DFT results

CdI2-type manganese(II) iodide by r2SCAN → volume 36 Å³/atom
cubic gallium phosphide by PBE+D3 → volume 20 Å³/atom [measured: volume = 20.24 Å³/atom (diffraction)]
Li3NiCoMnO6 (C2) by RPBE → volume 9 Å³/atom
Cd4As2Br3 (Pa-3) by r2SCAN+D4 → volume 28 Å³/atom [measured: volume = 27.95 Å³/atom (150 K, diffraction)]
ZrSeS (P3m1) by revTPSS → volume 25 Å³/atom
tetragonal CsAuI3 perovskite (I4/mmm) by revPBE → volume 52 Å³/atom [measured: volume = 41.49 Å³/atom (297 K, diffraction)]
NbI5 (P-1) by r2SCAN+D3 → volume 39 Å³/atom [measured: volume = 37.95 Å³/atom (diffraction)]
demicheleite-(Br) (bismuth sulfobromide) (Pnma) by r2SCAN → volume 29 Å³/atom [measured: volume = 26.00 Å³/atom (diffraction)]